AlB4P4Sb (I-4); LDA; volume: 14 Å³ per atom
Mn2YBiO6 (R3); PET-OMat-S (machine-learned potential); volume: 12 Å³ per atom
orthorhombic tridymite (silica) (C2221), uniaxial [001] strain of -2%; PBEsol; energy relative to the unstrained cell: 0.826 meV/atom; uniaxial stress, positive in tension: -0.904 GPa
NaCdPTe4 (I-4); DSH; calculated band gap: 2.0 eV
Au2SbSn (Pm); HSE06; calculated band gap: 0.0 eV
BaZn4GeSi2 (P4/mmm); PET-OMat-S (machine-learned potential); elastic constant C44: 48.71 GPa; Poisson's ratio (Hill average): 0.232; longitudinal speed of sound in a polycrystal: 4.511 km/s; transverse speed of sound in a polycrystal: 2.665 km/s; elastic Debye temperature: 324.0 K
CsLaSe2 (P-3m1); PET-OMat-S (machine-learned potential); elastic constant C44: 11.44 GPa; Poisson's ratio (Hill average): 0.282; longitudinal speed of sound in a polycrystal: 3.198 km/s; transverse speed of sound in a polycrystal: 1.761 km/s; elastic Debye temperature: 175.0 K
MgTiRu2 (P4/mmm); PBEsol+SOC (remark: doubtful: it includes the strain energy of another functional's geometry); formation energy: -0.3 eV per atom
HgTe (mercury telluride) (F-43m); rev-vdW-DF2; volume: 37 Å³ per atom; vs experimental value: volume 33.50 Å³/atom (diffraction)
Cu2CdSiS2Te2 (C2); WC (remark: doubtful: it includes the strain energy of another functional's geometry); formation energy: -0.3 eV per atom
HfRuNiAl (F-43m); PET-OMat-S (machine-learned potential); formation energy: -0.7 eV per atom
ordered MgGe0.5Sn0.5 (I4/mmm); HISS+SOC; volume: 21 Å³ per atom
In3Ga2P2Sb3 (C2), (010) in-plane biaxial strain of +0.8%; GW (G₀W₀@HSE06); calculated smallest direct gap: 0.924 eV
COS (carbonyl sulfide) (R3m), 1.5 GPa; N12; calculated band gap: 4.7 eV
ZrNbV4 (F-43m); vdW-DF3-opt2; density of states within about 0.2 eV of the Fermi level: 1.686 states/eV per atom
Sr2ZnCuAs2 (P-6m2); HSE06; volume: 24 Å³ per atom
Pb4SeTe3 (Cmmm); PET-MAD-S 1.6 (machine-learned potential); formation energy: -0.6 eV per atom
TaAl3 (tantalum trialuminide) (P63/mmc); HSE06 (remark: doubtful); density of states within about 0.2 eV of the Fermi level: 0.346 states/eV per atom
Cd4SeSPo2 (I-4); vdW-DF2; calculated band gap: 0.0 eV
WPtCu (P4/nmm), +2% biaxial strain in the (110) plane; r2SCAN-L; density of states within about 0.2 eV of the Fermi level: 0.486 states/eV per atom; energy relative to the unstrained cell: 7.227 meV/atom; mean in-plane stress, positive in tension: 3.811 GPa
BeMgCd2Se4 (P-42m); r2SCAN-L; electron effective mass: 0.17 electron masses
chalcopyrite silver indium selenide; r2SCAN; density: 5.627 g/cm³; mean distance to the nearest neighbour: 2.621 Å; lattice constant a: 6.151 Å; lattice constant c: 11.87 Å; mean distance from Ag to its 4 nearest neighbours: 2.658 Å; vs experimental value: density 5.81 g/cm³ (chalcopyrite, X-ray), a = 6.09 Å (chalcopyrite, 300 K)
AgAlTe2 (silver aluminum telluride) (Pmn21), (100) in-plane biaxial strain of -0.8%; PBEsol; calculated band gap: 0.0 eV; vs experimental value: unstrained AgAlTe2 (chalcopyrite, I-42d): band gap 2.35 eV
Zn3MoO6 (R-3); LDA; hole mass (harmonic mean over directions): 2.832 m_e